First-principles data

Measurements on BaO (Fm-3m) find a static permittivity of 34 (at 248 and 333 K, 600 MHz). When BaO (barium monoxide) in P63/mmc, #194 is calculated with r²SCAN, the ε(0) is 19.7.
When LaSc3O6 in R-3 is calculated with PET-OMat-S (machine-learned potential), the min. optical phonon freq. at Γ (imag. as negative) is 73.59 cm⁻¹, the directionally averaged lattice thermal conductivity κ_L at 300 K is 3.588 W/m·K, the lattice thermal conductivity κ_⊥ (normal to c) at 300 K is 3.944 W/m·K, the κ_L along the c axis at 300 K is 2.875 W/m·K and the κ_l,avg (300 K, no isotope scattering) is 3.588 W/m·K.
We ran r²SCAN on GaPbIO6 in P312, #149 and found that its unit-cell edge length a is 5.154 Å, its lattice constant c is 5.437 Å, its ρ is 6.637 g/cm³ and its mean nearest-neighbour (NN) spacing is 1.975 Å.
When unstrained TiC (Fm-3m) is measured, the volume is 10.13 Å³/atom (diffraction). When rock-salt titanium monocarbide in Fm-3m, #225 (+1.5% [110] uniaxial strain) is calculated with MEAM (force field), the mean atomic volume is 10.9 A^3/atom.
When SrZrPd2 in P4/mmm, #123 is calculated with r²SCAN, the unit-cell edge length a is 3.451 Å, the lattice constant c is 7.420 Å, the ρ is 7.359 g/cm³, the mean nearest-neighbour (NN) spacing is 2.955 Å, the smallest first-neighbour distance of zirconium is 2.824 Å and the longest Zr bond length in the first coordination shell is 2.824 Å.
We ran GGA-PBEsol on Ca2ZrTiO6 in C2/m (remark: without LO-TO splitting) and found that its highest-frequency Γ mode without LO–TO splitting is 796 cm⁻¹.
We ran PET-MAD-S 1.6 (machine-learned potential) on Li2InAlSe4 in I-42m, #121 and found that its heat of formation is -1.15 eV/atom.
When CdMoN2 in P63/mmc, #194 is calculated with GGA-PBEsol (remark: without LO-TO splitting), the highest-frequency Γ mode without LO–TO splitting is 651 cm⁻¹.
We ran GGA-PBEsol on LaAgSi in I41md, #109 ((001) plane strained biaxially by +1.2%) and found that its mean atomic volume is 23.3 A^3/atom.
We ran DD-RSH-CAM on ScGaAl2N4 in Pmm2 (+1% biaxial strain in the (001) plane) and found that its calculated minimum direct band gap is 4.574 eV.
When HfZrTa2Ge2 in I4mm, #107 (-0.5% [110] uniaxial strain) is calculated with HSE, the calculated bandgap is 0.00 eV.
We ran BEEF-vdW on Mg2AsP7 in P1, #1 and found that its longitudinal acoustic velocity (polycrystalline average) is 6.188 km/s, its speed of sound (shear waves, polycrystal) is 3.654 km/s and its θ_D from elastic constants is 440.2 K.
When cubic perovskite calcium ferrate(IV) is calculated with WC, the total magnetic moment per atom is 0.68 μB per atom.
In experiments on CsF (Fm-3m), the volume is 27.11 Å³/atom (diffraction). When rock-salt cesium fluoride is calculated with GGA-PBEsol, the mean atomic volume is 26.4 A^3/atom.
When CrTiCoSi in F-43m, #216 is calculated with WC (remark: doubtful: it includes the strain energy of another functional's geometry), the heat of formation is -0.44 eV/atom.
When Ba2Cu3AgO4 in C2/m, #12 (+1% [010] uniaxial strain) is calculated with DFT-LDA, the calculated minimum direct band gap is 1.471 eV.